Computed values

At the PBE+D3(BJ) level, an ultrathin sheet of MoSSe (space group P-3m1, no. 164) (2 layers) shows an electron affinity of 4.59 eV. At the PBE+D3 level, Mg3P2(111) surface (space group Pn-3m, no. 224) (13.9 Å film) shows a valence band maximum below the vacuum level of 3.91 eV. According to HSE06@PBE, an ultrathin sheet of WSSe (space group R3m, no. 160) (1 layer) has a computed E_gap of 2.28 eV. In experiments on WSSe (R3m), the optical gap is 1.84 eV (film, 1 layer, photoluminescence band centre). According to r2SCAN meta-GGA, the (110) surface of Mo (space group Im-3m) (11.2 Å film) has an electronic DOS in a window of about ±0.2 eV centered on the Fermi energy of 0.743 states/eV per atom. At the DFT (PBE) level, vacancy-ordered double perovskite Rb2HfCl6 (space group Fm-3m, no. 225) shows a computed E_gap of 4.17 eV. At the r²SCAN+D3(BJ) level, an ultrathin sheet of MoReS4 (space group Pm, no. 6) (2 layers) shows an electronic DOS in a window of about ±0.2 eV centered on the Fermi energy of 0.517 states/eV per atom. According to optB86b-vdW, a sheet of La2C2IBr has an electronic DOS in a window of about ±0.4 eV centered on the Fermi energy of 0.291 states/eV per atom. According to RPBE, carbon on the boron site (C_{B}) in FeCoB (space group Ima2, no. 46) (25% C) has an electronic DOS in a window of about ±0.4 eV centered on the Fermi energy of 0.801 states/eV per atom, a DOS spin polarization near E_F of -36.69 %, a net spin magnetisation per cell of 11.8 μ_B and a largest local magnetic moment (spin contribution) of 2.002 μ_B. At the DFT (PBEsol) level, Sr2SbVO6 (space group Amm2) shows a density ρ of 4.811 g/cm^3, an average nearest-neighbor distance ⟨d_NN⟩ of 1.991 angstrom, a cell parameter a of 6.114 angstrom, a lattice constant b of 3.713 angstrom, a c-axis length of 13.50 angstrom and an average distance between Sr and its 7 nearest neighbours of 2.564 angstrom. At the DFT (PBE) level, Ru9Hg3BC2 (space group P-3m1, no. 164) shows an electronic DOS in a window of about ±0.4 eV centered on the Fermi energy of 1.080 states/eV per atom, a DOS spin polarization near E_F of -17.21 %, a largest local magnetic moment (spin contribution) of 0.479 μ_B and a mixing enthalpy with respect to Pm-3m Ru3HgC and Pm-3m Ru3HgB of 0.614 meV atom⁻¹. At the DFT (PBE) level, α-ZnP2 (remark: doubtful: it includes the strain energy of another functional's geometry) shows an E_form of -0.27 eV atom⁻¹. As measured, it has a formation enthalpy of -0.3513 eV/atom (tetragonal, 298 K). According to r²SCAN+D3(BJ), antimony on the germanium site (Sb_{Ge}) in GeCS4 (space group I-4, no. 82) (1 in 5) (remark: doubtful: it includes the strain energy of another functional's geometry) has a substitution energy of 1.61 eV. At the SCAN level, barium on the rubidium site (Ba_{Rb}) in Rb2Hg7 (space group P-3m1, no. 164) (25% Ba) shows an electronic DOS in a window of about ±0.4 eV centered on the Fermi energy of 0.398 states/eV per atom. At the SevenNet-l3i5 (machine-learned potential) level, MnFeGa2F10 (space group C2/m, no. 12) shows a V/N of 13.5 Å3/atom. At the RPBE level, the (010) surface of InAlO3 (space group Cc) (12.1 Å film) (remark: doubtful: it includes the strain energy of another functional's geometry) shows a surface formation energy of 1.10 J m⁻². According to DFT (PBE), the (10-10) surface of wurtzite InP (space group P63mc) (14.4 Å film) has an electron affinity of 4.16 eV. When InP (cubic, F-43m) is measured, the electron affinity is 4.38 eV.